Calculated properties

Compound & Space group & Case & Functional & Remark & Result & measured \\
\hline
manganous sulfide & P6$_3$/mmc & - & PW91 & not the ground state & density of states N(E) averaged over approximately E$_F$ ± 0.2 eV 0.639 states/eV per atom; average band velocity magnitude at E$_F$ 3.669 10⁵ m/s; spin polarization around the Fermi energy -16.35 %; maximum spin magnetic moment on a single atom 2.255 Bohr magnetons & MnS (α, Fm-3m): ordered moment 5 μB (for Mn, 4.2 K) \\
C$_2$PbSi & Pmm2 & keeping the GeSiC$_2$ lattice & rSCAN & - & density of states N(E) averaged over approximately E$_F$ ± 0.2 eV 0.183 states/eV per atom; average band velocity magnitude at E$_F$ 8.217 10⁵ m/s & - \\
ordered W$_{0.5}$Mo$_{0.5}$ & Cmmm & +4.5% biaxial strain in (010), no Poisson relaxation & r²SCAN & - & density of states N(E) averaged over approximately E$_F$ ± 0.2 eV 0.504 states/eV per atom; average band velocity magnitude at E$_F$ 7.891 10⁵ m/s & - \\
CdSeSnTe & P4/mmm & keeping the SnGeSeTe lattice & GGA-PBE & - & density of states N(E) averaged over approximately E$_F$ ± 0.2 eV 0.218 states/eV per atom; average band velocity magnitude at E$_F$ 6.843 10⁵ m/s & - \\
TiAl & P4/nmm & - & GGA-PBEsol & - & density of states N(E) averaged over approximately E$_F$ ± 0.2 eV 0.924 states/eV per atom; average band velocity magnitude at E$_F$ 2.663 10⁵ m/s & - \\
D022 Mn3Ga & I4/mmm & - & rSCAN & - & density of states N(E) averaged over approximately E$_F$ ± 0.2 eV 0.552 states/eV per atom; average band velocity magnitude at E$_F$ 3.515 10⁵ m/s; spin polarization around the Fermi energy -59.54 %; maximum spin magnetic moment on a single atom 3.363 Bohr magnetons & ordered moment 3 μB (powder, for Mn, neutron diffraction) \\
trichromium silicide & Pm$\bar{3}$n & -3.6% (111) biaxial strain & GGA-PBEsol & - & density of states N(E) averaged over approximately E$_F$ ± 0.2 eV 0.679 states/eV per atom & - \\
CsLaSe$_6$Zr$_2$ & P$\bar{6}$m2 & - & LAK & - & density of states N(E) averaged over approximately E$_F$ ± 0.2 eV 0.155 states/eV per atom & - \\
As$_2$F$_2$SbV & P$\bar{6}$m2 & -4.5% biaxial strain in (0001), no Poisson relaxation & DFT-LDA & - & density of states N(E) averaged over approximately E$_F$ ± 0.2 eV 0.426 states/eV per atom & - \\
CoNi$_6$Pt & R$\bar{3}$m & - & r²SCAN & - & density of states N(E) averaged over approximately E$_F$ ± 0.2 eV 1.004 states/eV per atom; spin polarization around the Fermi energy -70.76 %; maximum spin magnetic moment on a single atom 2.129 Bohr magnetons & - \\
AgAl$_2$Cu$_3$Ti$_2$ & Pm & -4.5% (010) biaxial strain & GGA-PBE & - & density of states N(E) averaged over approximately E$_F$ ± 0.2 eV 0.758 states/eV per atom; maximum spin magnetic moment on a single atom 0.028 Bohr magnetons; ΔE vs. the undeformed cell 48.96 meV per atom; average in-plane normal stress (+ tensile, − compressive) -12.60 GPa; spin polarization around the Fermi energy 1.51 % & - \\
CHfMoN & R3m & keeping the TiMoCN lattice & GGA-PBE & - & density of states N(E) averaged over approximately E$_F$ ± 0.2 eV 0.333 states/eV per atom; average band velocity magnitude at E$_F$ 5.871 10⁵ m/s & - \\
B2 AgLi & - & - & rSCAN & - & density of states N(E) averaged over approximately E$_F$ ± 0.2 eV 0.278 states/eV per atom; average band velocity magnitude at E$_F$ 10.72 10⁵ m/s & - \\
ZrTi2VC4 & Pmmm & -3.6% biaxial strain in the (001) plane, other dimensions held & GGA-PBE & - & density of states N(E) averaged over approximately E$_F$ ± 0.2 eV 0.295 states/eV per atom; ΔE vs. the undeformed cell 57.22 meV per atom; average in-plane normal stress (+ tensile, − compressive) -25.95 GPa & - \\
KLaPt$_2$Sb$_2$ & Pmm2 & -1.5% (001) biaxial strain & vdW-DF-cx & - & density of states N(E) averaged over approximately E$_F$ ± 0.2 eV 0.558 states/eV per atom & - \\
GeSSe & P3m1 & - & optB86b-vdW & - & density of states N(E) averaged over approximately E$_F$ ± 0.2 eV 0.216 states/eV per atom & - \\
CaHfP$_4$Pd$_4$ & C2/m & - & GGA-PBE & - & density of states N(E) averaged over approximately E$_F$ ± 0.2 eV 0.312 states/eV per atom & - \\
S$_4$WZr & P$\bar{6}$m2 & -1% (0001) biaxial strain & GGA-PBEsol & doubtful: the average over energy may be far from the value at the Fermi level itself, and can even change the other way & density of states N(E) averaged over approximately E$_F$ ± 0.2 eV 0.174 states/eV per atom & - \\
AsCuF$_3$Li$_4$ & P6/mmm & - & TPSS & - & density of states N(E) averaged over approximately E$_F$ ± 0.2 eV 0.453 states/eV per atom & - \\
hcp titanium & - & - & r²SCAN & - & density of states N(E) averaged over approximately E$_F$ ± 0.2 eV 0.839 states/eV per atom & - \\
Sn2CGe & P3m1 & - & GGA-PBEsol & - & density of states N(E) averaged over approximately E$_F$ ± 0.2 eV 0.194 states/eV per atom & - \\
NiPd & P$\bar{3}$m1 & - & GGA-PBEsol & - & density of states N(E) averaged over approximately E$_F$ ± 0.2 eV 1.962 states/eV per atom; average band velocity magnitude at E$_F$ 2.055 10⁵ m/s; spin polarization around the Fermi energy -74.09 %; maximum spin magnetic moment on a single atom 0.786 Bohr magnetons & - \\
Ag$_3$Au$_3$Sn$_2$ & P$\bar{6}$m2 & - & WC & - & density of states N(E) averaged over approximately E$_F$ ± 0.2 eV 0.284 states/eV per atom & - \\
CuAc4HgGe2 & R-3m & - & r²SCAN & - & density of states N(E) averaged over approximately E$_F$ ± 0.2 eV 0.876 states/eV per atom & - \\
NiRu$_5$ & P$\bar{6}$m2 & - & DFT-LDA & - & density of states N(E) averaged over approximately E$_F$ ± 0.2 eV 0.956 states/eV per atom & - \\
NaCl-type chromium(II) telluride & - & - & GGA-PBEsol & - & density of states N(E) averaged over approximately E$_F$ ± 0.2 eV 0.453 states/eV per atom; average band velocity magnitude at E$_F$ 6.861 10⁵ m/s; spin polarization around the Fermi energy 75.03 %; maximum spin magnetic moment on a single atom 3.656 Bohr magnetons & CrTe (NiAs type, P63/mmc): ordered moment 2.45 μB (for Cr) \\
Fe5Co4Pd & P4/mmm & - & vdW-DF-C09 & doubtful: the k-mesh, or the interpolation on it, may be too coarse & density of states N(E) averaged over approximately E$_F$ ± 0.2 eV 0.728 states/eV per atom; spin polarization around the Fermi energy -57.54 % & - \\
CoPtSi$_2$ & P2$_1$ & +0.75% (010) biaxial strain & MS2 & - & density of states N(E) averaged over approximately E$_F$ ± 0.2 eV 0.384 states/eV per atom & - \\
fluorite-type Ga$_2$Pt & Fm$\bar{3}$m & - & DFT-LDA & - & density of states N(E) averaged over approximately E$_F$ ± 0.2 eV 0.441 states/eV per atom; average band velocity magnitude at E$_F$ 9.285 10⁵ m/s & - \\
CoNiSi$_2$ & P4/mmm & - & GGA-PBE & - & density of states N(E) averaged over approximately E$_F$ ± 0.2 eV 0.562 states/eV per atom; average band velocity magnitude at E$_F$ 3.926 10⁵ m/s & - \\
Al$_3$Sn$_3$Zr$_2$ & P$\bar{4}$m2 & - & GGA-PBE & - & density of states N(E) averaged over approximately E$_F$ ± 0.2 eV 0.529 states/eV per atom & - \\
SnWS4 & P3m1 & - & rev-vdW-DF2 & - & density of states N(E) averaged over approximately E$_F$ ± 0.2 eV 0.230 states/eV per atom & - \\